DFT results

According to r²SCAN, a (110) film of La5AgZn4 (about 8 Å thick, with Au for the outermost Ag) has a workfunction of 3.13 eV.

According to HSE, the (010) α-LiN3 surface (9.9 Å thick) has a surface formation energy of 0.15 J m⁻².

At the r²SCAN level, Ge6SiC (R3m) shows an electronic density of states near the Fermi level (within about 0.4 eV) of 0.072 states/eV per atom.

In experiments on bulk LiMgN (alloy, Fm-3m), the band gap is 3.2 eV (photoacoustic spectroscopy). At the GW (G0W0@r²SCAN) level, the (110) surface of LiMgN (F-43m) (8.8 Å film) shows a computed smallest direct gap of 2.997 eV.

At the optB86b-vdW level, the (11-20) surface of InAl4P4As (R3m) (7.9 Å film) shows an ionization potential (IP) of 5.70 eV.

According to r²SCAN, the (101) Al3Zr5 surface (I4/mcm) (9.6 Å thick) has a computed electronic band gap of 0.00 eV.

At the HSE level, the (11-20) CMn2Zn surface (R3m) (7.0 Å thick) shows a computed electronic band gap of 0.00 eV.

At the r²SCAN+D3(BJ)-ATM level, the (100) BaIn2Te4 surface (P4/nbm) (12.7 Å thick) shows a computed electronic band gap of 1.57 eV.